DFT results

crystal	symmetry	case	method	remark	volume [Å³ per atom]	experiment
GeNi2	No. 129	-1% (001) biaxial strain	MACE-MPA-0 (machine-learned potential)	-	12.3	-
CF4 phase II	-	at a pressure of 4 GPa	rVV10	-	10.3	CF4 (C2/c) at ambient pressure: volume = 13.32 Å³/atom (diffraction)
Ag2S4SnSr	No. 23	uniaxial strain ∥ [010]: -1.6%	PBEsol	-	23.0	-
Fe2Pt5Zn	I4/mmm	spins alternating (100) planes	PBEsol	-	14.0	-
LiIn5S4Se4	P-42m	-	r²SCAN	-	26.9	-
Ruddlesden-Popper Ba4S10Zr3	No. 139	uniaxial strain ∥ [110]: +1.5%	CHGNet 0.3.0 (machine-learned potential)	-	27.0	-
D022 Al3Zr	-	-	r²SCAN	-	17.4	-
ordered PtSe1.8Te0.2	No. 8	uniaxial strain ∥ [001]: -3.6%	rev-vdW-DF2	-	20.9	-
FeNi2O6Rh	No. 146	ordered, space group R3, 100% unlike pairs	PBEsol	doubtful	9.2	-
CuNaSe	No. 67	-1% (001) biaxial strain	MACE-MPA-0 (machine-learned potential)	doubtful: it relaxed to a cell whose proportions differ from the given one's by over 8%	25.4	unstrained CuNaSe (P4/nmm): volume = 19.11 Å³/atom (diffraction)
Ag6Co	No. 166	-	r²SCAN	-	16.8	-
NbMoSi	Pnma	at 5 GPa	PET-OMAD-S (machine-learned potential)	-	14.9	-
HfZrSeS5	Pm	-	rev-vdW-DF2	-	21.1	-
ordered Sn0.5Ge0.5O2	No. 65	-2.4% (100) biaxial strain	mBEEF	-	10.3	-
ordered Ge0.75Si0.25	No. 11	-1% (001) biaxial strain	PBEsol	-	21.8	-
ScSn6Y	No. 123	-	PET-MAD-S 1.6 (machine-learned potential)	-	25.0	-